Calculated properties

Crystal, Space group, Case, Method, Remark, Result, experiment
LaPtAsO6, P312, -, DFT (r2SCAN), without LO-TO splitting, highest optical phonon frequency at Γ 717 1/cm, -
Ga4TeSeS2, Cm, -, r2SCAN+D3(BJ), -, frequency of the lowest Γ-point optical mode (negative values denote imaginary frequencies) 60.33 1/cm, -
CaInGeH, P3m1, -, DFT (PBEsol), -, electron effective mass m* 0.25 m_e, -
stishovite (SiO2), P42/mnm, -, HSEsol, -, calculated minimum vertical band gap 7.620 eV, "optical gap = 8.75 eV (single crystal, 290 K, optical absorption threshold)"
Hf3MoCN3, Pm-3m, -, DFT (r2SCAN), -, net spin moment 0.24 μB/atom, -
Ca2AuBi, Fm-3m, -, DFT-LDA, -, E_f -0.90 eV atom⁻¹, -
BaMgHg2Al2, P-3m1, same cell size and shape as BaMgAu2Al2, DFT (r2SCAN), -, DOS near EF (about ±0.2 eV) 0.404 states/eV per atom, -
NiIn2S4, C2/m, -, BEEF-vdW, doubtful, electron effective mass m* 1.13 m_e, -
ordered Rb1.5K0.5S, P-4m2, -, DFT-LDA, -, orientationally averaged effective hole mass (harmonic average) 2.509 m_e, -
In2Ga2NP2As, Pmm2, -, HSE03, -, V/N 20.8 Å³ per atom, -
AgCu2I4, P-42m, -, hybrid DFT (HSE06), -, calculated band-gap energy 0.00 eV, -
As4Se3, R-3m, P = 4.5 GPa, DFT-LDA, -, V/N 19.9 Å³ per atom, -
hexagonal ZnSe, -, -, hybrid DFT (HSE06), -, calculated band-gap energy 2.46 eV, band gap = 2.8 eV (wurtzite)
CaAgRhH6, F-43m, -, PET-OMat-S (machine-learned potential), -, V/N 9.7 Å³ per atom, -
Cs4SeS5, Cm, on the lattice of Fr4SeS5, hybrid DFT (HSE06), -, calculated minimum vertical band gap 2.326 eV, -
MgTaCo2, P4/mmm, -, DFT (r2SCAN), -, frequency of the lowest Γ-point optical mode (negative values denote imaginary frequencies) 152.5 1/cm, -
Ba2LuPO6, Fm-3m, (001) plane strained biaxially by +0.8%, hybrid DFT (HSE06), without LO-TO splitting, highest optical phonon frequency at Γ 770 1/cm, -
Ti4CuAg, P4/mmm, on the lattice of Ti4AuAg, hybrid DFT (HSE06), without LO-TO splitting, highest optical phonon frequency at Γ 292 1/cm, -
AgCuHgSnS4, I-4, -, mBJ, -, calculated minimum vertical band gap 0.383 eV, -
CdZn3SSe3, Cm, -, Stillinger-Weber (force field), -, V/N 23.2 Å³ per atom, -
Mg2Zn3Se3TeS, Cm, -, DFT (PBEsol), doubtful, average high-frequency dielectric constant 6.399; n∞ (orientational average) 2.530, -
H5NI2, Imm2, -, PBEsol+D3(BJ), -, frequency of the lowest Γ-point optical mode (negative values denote imaginary frequencies) 57.55 1/cm, -
AgMn2InTe4, I-42m, +0.75% biaxial strain in the (001) plane, PBEsol+U, -, maximum site-projected spin moment 4.551 μB, -
YZrAg2, Amm2, -, PET-MAD-S 1.6 (machine-learned potential), -, frequency of the lowest Γ-point optical mode (negative values denote imaginary frequencies) 77.10 1/cm, -